A15 trichromium silicide | DFT (LDA) (remark: without LO-TO splitting) | top zone-centre optical mode 434 cm-1
TaVAl in Imma | DFT-PBEsol (remark: without LO-TO splitting) | top zone-centre optical mode 530 cm-1
MgInAlTe4 in I-4, -1% uniaxial deformation along [100] | DFT-PBEsol (remark: without LO-TO splitting) | top zone-centre optical mode 322 cm-1
NiAs-type aluminium arsenide | DFT-PBEsol (remark: without LO-TO splitting) | top zone-centre optical mode 389 cm-1; vs measured: AlAs (zinc blende, F-43m): highest zone-centre phonon 363 cm⁻¹ (Raman)
TiBiS2 in P-6m2, sheared by +3.6% between the [11-20] and [0001] axes | PET-OMat-S (machine-learned potential) (remark: without LO-TO splitting) | top zone-centre optical mode 373 cm-1
Ti2Rh in I4/mmm | AM05 (remark: without LO-TO splitting) | top zone-centre optical mode 349 cm-1
Ti6CSb2 in P-62m | SevenNet-l3i5 (machine-learned potential) (remark: without LO-TO splitting) | top zone-centre optical mode 439 cm-1
PbRuTeO6 in P312, pressurized to 2.5 GPa | MACE-MPA-0 (machine-learned potential) (remark: without LO-TO splitting) | top zone-centre optical mode 582 cm-1
Fr4Na4Te3Se in I4mm, +1% uniaxial strain along [110] | PET-MAD-S 1.6 (machine-learned potential) (remark: without LO-TO splitting) | top zone-centre optical mode 184 cm-1
RuCu3 in I4/mmm | DFT-HSE06 (remark: without LO-TO splitting) | top zone-centre optical mode 253 cm-1
NbTi2Ru3 in P4/mmm | DFT-r2SCAN (remark: without LO-TO splitting) | top zone-centre optical mode 328 cm-1
In3AlSbP3 in Pmm2 | DFT (LDA) (remark: without LO-TO splitting) | top zone-centre optical mode 397 cm-1
Au2AgIn2Sn in P-4m2, (001) biaxial strain, ε = -1.5% | DFT-PBEsol (remark: without LO-TO splitting) | top zone-centre optical mode 156 cm-1
BaCrF6 in R-3m, +1% biaxial strain in the (0001) plane | MACE-MPA-0 (machine-learned potential) (remark: without LO-TO splitting) | top zone-centre optical mode 542 cm-1
RbLiAg2Te2 in P-3m1 | MACE-MPA-0 (machine-learned potential) (remark: without LO-TO splitting) | top zone-centre optical mode 221 cm-1
Au2Cu3 in I4/mmm, pressurized to 3 GPa | DFT-PBEsol (remark: without LO-TO splitting) | top zone-centre optical mode 221 cm-1
Sc2RuPt in P4/mmm | PET-OMat-S (machine-learned potential) (remark: without LO-TO splitting) | top zone-centre optical mode 312 cm-1
thallous hexafluorophosphate in R-3m | DFT-PBEsol (remark: without LO-TO splitting) | top zone-centre optical mode 781 cm-1
Ba2RuRhGe2 in P-4m2, +1% uniaxial deformation along [100] | DFT-r2SCAN (remark: without LO-TO splitting) | top zone-centre optical mode 262 cm-1
B2 CoFe in Pm-3m, -1% biaxial strain in the (111) plane | PET-OMat-S (machine-learned potential) (remark: without LO-TO splitting) | top zone-centre optical mode 248 cm-1
YMgAl4 in F-43m | MACE-MPA-0 (machine-learned potential) (remark: without LO-TO splitting) | top zone-centre optical mode 352 cm-1
Sc3CuAl3Si2 in P-62m | MACE-MPA-0 (machine-learned potential) (remark: without LO-TO splitting) | top zone-centre optical mode 320 cm-1
In7N3As3Sb in Imm2, -2.4% uniaxial deformation along [001] | PET-OMAD-S (machine-learned potential) (remark: without LO-TO splitting) | top zone-centre optical mode 490 cm-1
CsKRb2Mg4P4 in I4mm, (100) biaxial strain, ε = +1% | DFT-r2SCAN (remark: without LO-TO splitting) | top zone-centre optical mode 337 cm-1